DFT results

Compound & Symmetry & Case & Functional & Remark & Magnetic moment per atom [Bohr magnetons per atom] & expt. \\
\hline
trigonal Fe$_{7}$Al$_{2}$ & P-3m1 & (0001) in-plane biaxial strain of +3.6%, no out-of-plane cell relaxation & HSE & - & 2.19 & - \\
Fe2Co3Ge & P-3m1 & -1% uniaxial strain along [0001] & r²SCAN & - & 1.83 & - \\
tetragonal PtMn & P4/mmm & ε_[001] = +1.6%, uniaxial & r²SCAN & - & 0.00 & - \\
cubic Mn$_{2}$CoGe & F-43m & [110]–[001] shear strain: +1.5% & LDA & doubtful & 0.76 & unstrained Mn2CoGe (F-43m): saturation moment per atom = 0.7475 μB (polycrystal, 5 K, SQUID) \\
cubic Bi$_{3}$FeO & Pm-3m & - & GGA-PBEsol & not the ground state; doubtful & 0.51 & - \\
CoPtF6 & R-3 & +1.6% biaxial strain in the (10-10) plane & revM11 & - & 0.38 & - \\
cubic CrNi$_{5}$ & F-43m & - & rMS-RPBEl & not the ground state & 1.09 & - \\
monoclinic Ag$_{3}$PdNi & P2/m & - & HSE12 & - & 0.21 & - \\
stannite Ag$_{2}$CoSnS$_{4}$ & - & (100) plane strained biaxially by +0.8% & GGA-PBEsol & - & 0.00 & - \\
MgNdCo2P2 & P-3m1 & - & PBEsol+SOC & - & 0.55 & - \\
trigonal VBrCl & P3m1 & - & r²SCAN+rVV10 & not the ground state & 1.00 & - \\
WRuCoNi & Pmmm & +2% biaxial strain in the (001) plane & rev-vdW-DF2 & - & 0.16 & - \\
FePd5 & P-62m & - & GGA-PBEsol & doubtful: two programs disagree under PBEsol & 0.81 & - \\
orthorhombic WCo$_{2}$ & Immm & - & AM05 & - & 0.25 & - \\
ZnMn4S2Te3 & R3m & - & r²SCAN & - & 2.00 & - \\
B20 manganese monosilicide & - & (001) plane strained biaxially by +1.5% & r²SCAN & - & 1.02 & unstrained MnSi (cubic B20, P213): saturation moment per atom = 0.2 μB (single crystal, SQUID magnetometry) \\
MnFeF6 & R-3 & - & HSE & not the ground state & 1.12 & - \\
rhombohedral KErTe$_{2}$ & R-3m & - & GGA-PBEsol & - & 0.70 & - \\
L10 NiPd & P4/mmm & - & r²SCAN & - & 0.62 & - \\
tetragonal EuCo$_{2}$P$_{2}$ & I4/mmm & - & HSE & - & 1.78 & - \\
γ′-Ni3Al & Pm-3m & - & WC & - & 0.10 & saturation moment per atom = 0.0563 μB (magnetization measurement) \\
L12 CrPt$_{3}$ & Pm-3m & (110) plane strained biaxially by +2.25% & GGA-PBEsol & - & 0.66 & unstrained CrPt3 (Cu3Au type, Pm-3m): saturation moment per atom = 0.545 μB (0 K, ordered state) \\
orthorhombic Ca$_{2}$MnO$_{3}$ & Immm & - & PBEsol+SOC & - & 0.54 & - \\
rhombohedral FrFeF$_{6}$ & R-3m & fixed FrRuF$_{6}$ cell & r²SCAN & - & 0.38 & - \\
rhombohedral CrRu$_{2}$Pb & R-3m & - & r²SCAN & - & 0.00 & - \\
tetragonal Co$_{4}$Ni$_{5}$ & I4/mmm & - & LDA & - & 1.04 & - \\
monoclinic CoPt$_{2}$Ni & C2/m & - & GGA-PBEsol & - & 0.86 & - \\
V2S5 & C2/c & - & HSE & - & 0.57 & - \\
tetragonal Li$_{2}$MnSnSe$_{4}$ & I-4 & - & HSE & - & 0.00 & - \\
ScRuCo2C & P4/mmm & - & r²SCAN+rVV10 & - & 0.30 & - \\
tetragonal Fr$_{2}$MnI$_{2}$Cl$_{4}$ & I4/mmm & (001) plane strained biaxially by +0.5% & HSE & - & 0.33 & - \\
cubic HfVF$_{6}$ & Fm-3m & - & PBEsol+SOC & - & 0.37 & - \\